{"compound": "Al₃P₂As", "space_group": "No. 119", "method": "GFN1-xTB (tight binding)", "lowest Γ-point phonon frequency excluding acoustic modes (imaginary reported as negative) [cm^-1]": 82.00}
{"compound": "Cr4NbN5", "space_group": "Immm", "method": "PET-OMat-S (machine-learned potential)", "lowest Γ-point phonon frequency excluding acoustic modes (imaginary reported as negative) [cm^-1]": -71.11}
{"compound": "In₄BP₄As", "space_group": "No. 44", "method": "LDA", "lowest Γ-point phonon frequency excluding acoustic modes (imaginary reported as negative) [cm^-1]": 40.26}
{"compound": "tantalum niobium phosphide (TaNb₄P₅)", "space_group": "No. 187", "method": "PET-OMat-S (machine-learned potential)", "lowest Γ-point phonon frequency excluding acoustic modes (imaginary reported as negative) [cm^-1]": 90.98}
{"compound": "In2PAs", "space_group": "P-4m2", "method": "r2SCAN", "lowest Γ-point phonon frequency excluding acoustic modes (imaginary reported as negative) [cm^-1]": 60.98}
{"compound": "boron thiophosphate", "space_group": "No. 23", "method": "CHGNet 0.3.0+D3(BJ) (machine-learned potential)", "remark": "doubtful: it relaxed to a cell whose proportions differ from the given one's by over 8%", "lowest Γ-point phonon frequency excluding acoustic modes (imaginary reported as negative) [cm^-1]": -70.23}
{"compound": "NaBH4", "space_group": "P42/nmc", "system": "started as P-421c", "method": "PBEsol", "lowest Γ-point phonon frequency excluding acoustic modes (imaginary reported as negative) [cm^-1]": 106.0, "average high-frequency dielectric constant": 2.665, "direction-averaged n(0)": 1.633, "extraordinary minus ordinary refractive index": -0.025, "experimental value": "NaBH4 (Fm-3m): refractive index 1.542 (at 589 nm, 298 K)"}
{"compound": "Au₂MnSn intermetallic", "space_group": "No. 225", "method": "SevenNet-0 (machine-learned potential)", "lowest Γ-point phonon frequency excluding acoustic modes (imaginary reported as negative) [cm^-1]": 63.12}
{"compound": "CrFeO3", "space_group": "R32", "method": "PET-OMat-S (machine-learned potential)", "lowest Γ-point phonon frequency excluding acoustic modes (imaginary reported as negative) [cm^-1]": 181.5}
{"compound": "CdHgSSe", "space_group": "P3m1", "system": "+2% biaxial strain in the (0001) plane", "method": "PBE", "lowest Γ-point phonon frequency excluding acoustic modes (imaginary reported as negative) [cm^-1]": 31.29}
{"compound": "Ni₈GeSi₇", "space_group": "No. 146", "method": "MACE-MPA-0 (machine-learned potential)", "lowest Γ-point phonon frequency excluding acoustic modes (imaginary reported as negative) [cm^-1]": 125.6}
{"compound": "hafnium tin oxide (HfSnO₄)", "space_group": "No. 65", "system": "uniaxial [001] strain of +2.4%", "method": "PET-MAD-S 1.6+D3(BJ) (machine-learned potential)", "lowest Γ-point phonon frequency excluding acoustic modes (imaginary reported as negative) [cm^-1]": 119.2}
{"compound": "GeBi2Te4", "space_group": "R-3m", "system": "-3% biaxial strain in the (0001) plane", "method": "optB88-vdW", "lowest Γ-point phonon frequency excluding acoustic modes (imaginary reported as negative) [cm^-1]": 30.15}
{"compound": "CuAu-ordered Ga2AsSb", "space_group": "P-4m2", "method": "PET-OMAD-S (machine-learned potential)", "lowest Γ-point phonon frequency excluding acoustic modes (imaginary reported as negative) [cm^-1]": 66.20}
{"compound": "hafnium molybdenum sulfide (HfMoS₄)", "space_group": "No. 10", "method": "PBE+D3(BJ)", "lowest Γ-point phonon frequency excluding acoustic modes (imaginary reported as negative) [cm^-1]": 93.61}
{"compound": "TaW", "space_group": "Cmmm", "system": "-3% uniaxial strain along [100]", "method": "EAM (force field)", "lowest Γ-point phonon frequency excluding acoustic modes (imaginary reported as negative) [cm^-1]": 95.09}
{"compound": "hexagonal YAlO3", "space_group": "P63/mmc", "method": "PBEsol", "lowest Γ-point phonon frequency excluding acoustic modes (imaginary reported as negative) [cm^-1]": 111.7, "average high-frequency dielectric constant": 3.853, "direction-averaged n(0)": 1.963, "extraordinary minus ordinary refractive index": -0.045, "experimental value": "YAlO3 (Pnma): refractive index 1.97 (mean index), size of the birefringence 0.017 (single crystal, at 589 nm); YAlO3 (orthorhombic distorted perovskite (Pbnm), Pnma): electronic permittivity 3.625 (single crystal, along b, 300 K, spectroscopic ellipsometry)"}
{"compound": "CdSiN₂", "space_group": "No. 156", "method": "PBE", "lowest Γ-point phonon frequency excluding acoustic modes (imaginary reported as negative) [cm^-1]": 118.9}
{"compound": "PdCu7", "space_group": "Pmm2", "method": "EAM (force field)", "lowest Γ-point phonon frequency excluding acoustic modes (imaginary reported as negative) [cm^-1]": 55.86}
{"compound": "trigonal Te", "space_group": "P3121", "system": "-0.75% biaxial strain in the (11-20) plane", "method": "PBE+D3(BJ)", "lowest Γ-point phonon frequency excluding acoustic modes (imaginary reported as negative) [cm^-1]": 80.68}
{"compound": "zirconium platinum selenide (ZrPtSe₄)", "space_group": "No. 13", "method": "PBE+D3(BJ)", "lowest Γ-point phonon frequency excluding acoustic modes (imaginary reported as negative) [cm^-1]": -55.48}
{"compound": "hafnium molybdenum titanium oxide (Hf₂MoTiO₈)", "space_group": "No. 25", "method": "SevenNet-l3i5 (machine-learned potential)", "lowest Γ-point phonon frequency excluding acoustic modes (imaginary reported as negative) [cm^-1]": -118.3}
{"compound": "GeSnO4", "space_group": "P-4m2", "method": "PBEsol", "lowest Γ-point phonon frequency excluding acoustic modes (imaginary reported as negative) [cm^-1]": 69.03}
{"compound": "cadmium silicon phosphide", "space_group": "No. 122", "system": "lattice parameters set to CdSiAs₂ values", "method": "PET-OMAD-S+D3(BJ) (machine-learned potential)", "lowest Γ-point phonon frequency excluding acoustic modes (imaginary reported as negative) [cm^-1]": 70.39}